| crystal | symmetry | system | lab value | method | remark | result |
|---|---|---|---|---|---|---|
| hexagonal W₃VS₈ | P6̄m2 | - | - | rev-vdW-DF2 | - | DOS near EF (about ±0.4 eV) 0.173 states/eV per atom; spin polarization near EF -16.98 %; maximum local spin moment 0.625 μB |
| orthorhombic ZrP₂S₆ | Fdd2 | (100) biaxial strain, ε∥ = +2.4%, ε⊥ = 0 | - | PBEsol | - | nearest-neighbor distance averaged over all atoms 2.088 Å; shortest Zr–neighbor distance in the first coordination shell 2.552 Å; longest center-to-vertex distance in the Zr coordination polyhedron 2.577 Å |
| NbZn2 | Fd-3m | - | - | PBE | - | lowest Γ-point phonon frequency excluding acoustic modes (imaginary reported as negative) 93.81 cm^-1 |
| tetragonal SnWO₅ | I4mm | same cell size and shape as TiWO₅ | - | PBE | - | calculated bandgap energy 2.5 eV |
| monoclinic magnesium metasilicate (MgSiO₃) | C2/m | +0.75% [010] uniaxial strain | unstrained MgSiO3 (Pbca): volume 10.43 Å³/atom (diffraction) | PBEsol | - | average volume per atom 10 Å³/atom |
| Ga3Al3P5As | P3m1 | - | - | PBEsol | - | C13 39.27 GPa; C33 176.7 GPa; C44 37.60 GPa |
| ZnAl2P2I2 | R3m | - | - | LDA | - | average volume per atom 25 Å³/atom |
| tetragonal YHfRu₂ | P4/mmm | same cell size and shape as ScHfRu₂ | - | PBE | - | nearest-neighbor distance averaged over all atoms 2.766 Å; average Y-site bond length (8 nearest neighbors) 2.854 Å |
| orthorhombic PdSn₄ | Ccce | - | formation enthalpy -135 kJ/mol | r²SCAN+rVV10 | - | formation energy per atom -0.2 eV per atom |
| ZrCr2N3 | I4/mmm | - | - | PBEsol | not the ground state | net magnetic moment μ 0.9 μ_B/atom |
| hexagonal ReSeTe | P6̄m2 | - | - | r²SCAN+rVV10 | - | net magnetic moment μ 0.2 μ_B/atom |
| Cd2Hg2S2TeSe | Pm | +0.8% uniaxial strain along [001] | - | PBE | - | longest center-to-vertex distance in the Se coordination polyhedron 2.737 Å; mean transverse normal strain -0.278 % |